Computed values

When PbTiO3 (No. 160) (in the unit cell of BaTiO3) is calculated with MACE-MPA-0 (machine-learned potential) (remark: without LO-TO splitting), the highest-frequency Γ mode without LO–TO splitting is 561 1/cm. In experiments on unstrained PbTiO3 (tetragonal, P4mm), the highest zone-centre phonon is 794 cm⁻¹ (single crystal, A1(LO3) mode, Raman).
When rocksalt AgCl (-0.8% uniaxial deformation along [001]) is calculated with GGA-PBE (remark: without LO-TO splitting), the highest-frequency Γ mode without LO–TO splitting is 103 1/cm. As measured, unstrained AgCl (Fm-3m) has a highest zone-centre phonon of 105 cm⁻¹ (290 K, far-infrared reflection).
When Al2NP (No. 156) is calculated with SevenNet-l3i5 (machine-learned potential) (remark: without LO-TO splitting), the highest-frequency Γ mode without LO–TO splitting is 616 1/cm.
We ran SevenNet-l3i5 (machine-learned potential) on MgZnO2 (No. 156) (-3% uniaxial deformation along [0001]) (remark: without LO-TO splitting) and found that its highest-frequency Γ mode without LO–TO splitting is 516 1/cm.
We ran MACE-MPA-0 (machine-learned potential) on ScZnAlO4 (No. 160) ((0001) in-plane biaxial strain of -3%) (remark: without LO-TO splitting) and found that its highest-frequency Γ mode without LO–TO splitting is 681 1/cm.
When Ti (P6/mmm) is calculated with rev-vdW-DF2 (remark: without LO-TO splitting), the highest-frequency Γ mode without LO–TO splitting is 214 1/cm.
When In5GaP6 (No. 156) is calculated with GFN1-xTB (tight binding) (remark: without LO-TO splitting), the highest-frequency Γ mode without LO–TO splitting is 364 1/cm.
When LiBiO3 (No. 167) is calculated with GGA-PBEsol (remark: without LO-TO splitting), the highest-frequency Γ mode without LO–TO splitting is 620 1/cm.
We ran GGA-PBEsol on NaInS2 (No. 33) (remark: without LO-TO splitting) and found that its highest-frequency Γ mode without LO–TO splitting is 340 1/cm. Experimentally, NaInS2 (rhombohedral layered, R-3m) has a highest zone-centre phonon of 293 cm⁻¹ (film, 300 K, Raman).
When GeSi3 (Imm2) is calculated with GFN1-xTB (tight binding) (remark: without LO-TO splitting), the highest-frequency Γ mode without LO–TO splitting is 437 1/cm. When Si0.75Ge0.25 (diamond-type random alloy, Fd-3m) is measured, the highest zone-centre phonon is 502 cm⁻¹ (film, 300 K, Raman scattering).
When Al3V3As8 (No. 174) is calculated with MACE-MPA-0 (machine-learned potential) (remark: without LO-TO splitting), the highest-frequency Γ mode without LO–TO splitting is 340 1/cm.
When Sn2SiGe3 (P3m1) is calculated with PET-OMAD-S (machine-learned potential) (remark: without LO-TO splitting), the highest-frequency Γ mode without LO–TO splitting is 339 1/cm.